{"formula": "Sr3Co3O8", "sg": "P-3m1, trigonal", "xc": "r2SCAN+U", "volume [Å³ per atom]": 13.5}
{"formula": "TaMoCl7", "sg": "P42/mmc, tetragonal", "xc": "r2SCAN+U", "volume [Å³ per atom]": 28.5}
{"formula": "K2MnCl6", "sg": "Fm-3m, cubic", "lab value": "volume = 24.92 Å³/atom (diffraction)", "xc": "r2SCAN+U", "volume [Å³ per atom]": 25.4}
{"formula": "SrPt", "sg": "Fd-3m", "xc": "DFT (r2SCAN)", "volume [Å³ per atom]": 22.7}
{"formula": "KLiSi2O5", "sg": "P21", "lab value": "volume = 12.99 Å³/atom (150 K, diffraction)", "xc": "DFT (r2SCAN)", "volume [Å³ per atom]": 13.5}
{"formula": "SrSc2ThO6", "sg": "P21/m, monoclinic", "xc": "DFT (r2SCAN)", "volume [Å³ per atom]": 13.2}
{"formula": "kyawthuite (BiSbO4)", "sg": "C2/c", "lab value": "volume = 12.86 Å³/atom (293 K, diffraction)", "xc": "r2SCANh", "volume [Å³ per atom]": 13.3}
{"formula": "alpha-As2Te3", "sg": "C2/m", "lab value": "volume = 28.25 Å³/atom (diffraction)", "xc": "r2SCAN+D4", "volume [Å³ per atom]": 29.6}